rock-salt hafnium monocarbide (Fm3̄m, No. 225), Cl_C, 1-in-16 replacement by GGA-PBE -> unit-cell parameter a 4.685 Å, average distance from the dopant site to its 6 nearest neighbors 2.512 Å, volumetric strain based on volume per atom 2.476 %
Zn₃HgCdS₅ (R3m, No. 160) by GGA-PBEsol -> unit-cell parameter a 3.910 Å, c-axis length 48.67 Å, crystallographic density D_x 5.177 g/cm^3, avg. NN distance r_NN 2.372 Å, minimum distance between any two atoms 2.312 Å
ZrTiSi2 (Pmc21), Hf substituting for Zr, 12.5% Hf by r²SCAN -> unit-cell parameter a 3.712 Å, b-axis length 5.165 Å, c-axis length 6.790 Å, average distance from the dopant site to its 7 nearest neighbors 2.709 Å, volumetric strain based on volume per atom -0.300 %
black arsenic by PBE+D3(BJ) -> unit-cell parameter a 3.751 Å, b-axis length 10.82 Å, c-axis length 4.278 Å, crystallographic density D_x 5.733 g/cm^3, avg. NN distance r_NN 2.488 Å, average spacing between neighboring layers 5.409 Å; vs lab value: a = 3.64, b = 11.09, c = 4.46 Å (orthorhombic black-phosphorus type, X-ray diffraction, on the paper's own axes), density 5.577 g/cm³ (arsenolamprite, calculated from X-ray cell)
HgCaOS (P6₃mc, No. 186), Sc_Ca, at a (0001) biaxial strain of +1.6% (ordered structure's axes), site fraction 1/8 by GGA-PBEsol -> unit-cell parameter a 3.895 Å, c-axis length 11.97 Å, average distance from the dopant site to its 3 nearest neighbors 2.032 Å, volumetric strain based on volume per atom -0.302 %
β-trilithium phosphate, Mg_Li (site 1 of 2), 1-in-12 replacement by GGA-PBE -> unit-cell parameter a 6.289 Å, b-axis length 5.339 Å, c-axis length 4.913 Å, average distance from the dopant site to its 4 nearest neighbors 2.083 Å, volumetric strain based on volume per atom 3.857 %
ZrS (Pmmn), under +1% of biaxial strain in the (100) plane by GGA-PBE -> unit-cell parameter a 3.568 Å, b-axis length 3.643 Å, c-axis length 5.591 Å
AlCuTi₂ (Pmmm, No. 47) by r²SCAN -> unit-cell parameter a 2.904 Å, b-axis length 3.879 Å, c-axis length 5.340 Å, crystallographic density D_x 5.143 g/cm^3, avg. NN distance r_NN 2.641 Å, minimum distance between any two atoms 2.613 Å
AlGaIn₂O₆ (P6̄m2, No. 187), Pb_In, 1-in-6 replacement by GGA-PBE -> unit-cell parameter a 3.353 Å, c-axis length 12.20 Å, average distance from the dopant site to its 6 nearest neighbors 2.355 Å, volumetric strain based on volume per atom 2.145 %
GaB2P3 (P21), Zn substituting for Ga, 1 in 4 by GGA-PBE -> unit-cell parameter a 3.301 Å, b-axis length 5.670 Å, c-axis length 9.283 Å, average distance from the dopant site to its 4 nearest neighbors 2.304 Å, volumetric strain based on volume per atom -1.081 %
AlGa3P4 (P-42m), Si substituting for Ga (site 1 of 2), under +2.4% of biaxial strain in the (001) plane, 8.33% Si by GGA-PBEsol -> unit-cell parameter a 5.576 Å, c-axis length 5.243 Å, average distance from the dopant site to its 4 nearest neighbors 2.294 Å, volumetric strain based on volume per atom -1.416 %
GaIn₃TeSe₃ (P3m1, No. 156), Si_In (next to 1 In and 3 Se), dopant: Si, 8.33% by r2SCAN+D3(BJ) -> unit-cell parameter a 4.029 Å, c-axis length 16.85 Å, average distance from the dopant site to its 4 nearest neighbors 2.421 Å, volumetric strain based on volume per atom -0.698 %
ZrHfSi₂O₈ (I4̄m2, No. 119), Al_Si (site 1 of 2), dopant: Al, 12.5% by GGA-PBE -> unit-cell parameter a 6.676 Å, c-axis length 6.067 Å, average distance from the dopant site to its 4 nearest neighbors 1.758 Å, volumetric strain based on volume per atom 0.911 %
ZnMnTe₂, (101̄0)-oriented film, thickness ≈ 11 Å by GGA-PBE -> unit-cell parameter a 4.118 Å, b-axis length 6.622 Å, avg. NN distance r_NN 2.834 Å, thickness d from the bottommost to the topmost atom 9.682 Å
Co₂Mn (P3̄m1, No. 164) by LDA -> unit-cell parameter a 2.394 Å, c-axis length 5.879 Å
Zn₅Mg₃O₈ (Pm, No. 6), Ga_Zn (site 5 of 5), dopant: Ga, 10% by LDA -> unit-cell parameter a 5.565 Å, b-axis length 3.222 Å, c-axis length 10.26 Å, average distance from the dopant site to its 4 nearest neighbors 1.877 Å, volumetric strain based on volume per atom 0.918 %
VTa₂N₃ (P6̄, No. 174) by r²SCAN -> unit-cell parameter a 5.114 Å, c-axis length 2.838 Å
Mo4S3Te5 (P3m1), Sb substituting for Te (site 1 of 5), 1 in 15 by rev-vdW-DF2 -> unit-cell parameter a 3.396 Å, c-axis length 26.52 Å, average distance from the dopant site to its 3 nearest neighbors 2.785 Å, volumetric strain based on volume per atom -0.421 %
eta-Sn₄Au (Ccce, No. 68) by GGA-PBE -> unit-cell parameter a 6.665 Å, b-axis length 11.98 Å, c-axis length 6.555 Å, crystallographic density D_x 8.525 g/cm^3, avg. NN distance r_NN 2.905 Å, average distance between Au and its 8 nearest neighbours 2.921 Å; vs lab value: a = 6.516 Å (298 K, Bond X-ray diffractometry, on the paper's own axes); Sn4Au (η, PtSn4 type, Aea2): density 9.2 g/cm³
ZnCdSSe (Pmc2₁, No. 26) by GGA-PBEsol -> unit-cell parameter a 3.994 Å, b-axis length 7.043 Å, c-axis length 6.668 Å
Ge3Si5 (Cm), Mg substituting for Si (site 3 of 5), 1 in 20 by LDA -> unit-cell parameter a 14.58 Å, b-axis length 3.863 Å, c-axis length 6.687 Å, average distance from the dopant site to its 4 nearest neighbors 2.545 Å, volumetric strain based on volume per atom 1.420 %
A15 AlMo₃ (Pm3̄n, No. 223), Ga_Al, 1-in-8 replacement by GGA-PBE -> unit-cell parameter a 4.965 Å, average distance from the dopant site to its 12 nearest neighbors 2.778 Å, volumetric strain based on volume per atom -0.013 %
VMoS₄, free-standing 2D crystal by GGA-PBE -> unit-cell parameter a 3.185 Å, b-axis length 5.533 Å, avg. NN distance r_NN 2.369 Å, thickness d from the bottommost to the topmost atom 3.054 Å, average distance between V and its 6 nearest neighbours 2.361 Å
CrB-type nickel monoboride by GGA-PBEsol -> unit-cell parameter a 2.890 Å, b-axis length 7.310 Å, c-axis length 2.971 Å, crystallographic density D_x 7.356 g/cm^3, avg. NN distance r_NN 1.936 Å, minimum distance between any two atoms 1.789 Å; vs lab value: a = 2.93 Å (oC8, on the paper's own axes), density 7.17 g/cm³ (orthorhombic, theoretical density from lattice)
AlGaP₂ (Cm, No. 8), Ni_Al (site 1 of 2), dopant: Ni, 12.5% by GGA-PBEsol -> unit-cell parameter a 12.70 Å, b-axis length 3.841 Å, c-axis length 6.647 Å, average distance from the dopant site to its 4 nearest neighbors 2.211 Å, volumetric strain based on volume per atom -1.552 %
Ni₂₀Fe₃B₆ (Fm3̄m, No. 225), Zn_Ni (3-fold site), 1-in-20 replacement by GGA-PBE -> unit-cell parameter a 10.51 Å, average distance from the dopant site to its 3 nearest neighbors 2.251 Å, volumetric strain based on volume per atom 1.147 %
Ga₃In₃P₂As₄ (P2, No. 3) by GGA-PBE -> unit-cell parameter a 5.872 Å, b-axis length 5.928 Å, c-axis length 9.278 Å
SnGe₂O₆ (C2, No. 5), Bi_Sn, 1-in-4 replacement by r²SCAN -> unit-cell parameter a 9.289 Å, b-axis length 4.926 Å, c-axis length 5.863 Å, average distance from the dopant site to its 4 nearest neighbors 2.109 Å, volumetric strain based on volume per atom 1.329 %
Ge₂Sn₃SiN₈ (Pm, No. 6) by GGA-PBEsol -> unit-cell parameter a 8.309 Å, b-axis length 3.208 Å, c-axis length 8.350 Å
Nb3Ga2 (P4/mbm) by GGA-PBEsol -> unit-cell parameter a 6.875 Å, c-axis length 3.477 Å; vs lab value: a = 6.922, c = 3.5 Å (diffraction)
Ga3AlN4 (Cm) by LDA -> unit-cell parameter a 11.56 Å, b-axis length 3.140 Å, c-axis length 5.435 Å, crystallographic density D_x 5.569 g/cm^3, avg. NN distance r_NN 1.906 Å, conventional unit-cell parameter β 118.0 degrees
Si₂CGe (R3m, No. 160), P_Si (next to 1 Ge and 3 Si), 1-in-14 replacement by r²SCAN -> unit-cell parameter a 3.531 Å, c-axis length 17.53 Å, average distance from the dopant site to its 4 nearest neighbors 2.279 Å, volumetric strain based on volume per atom -0.590 %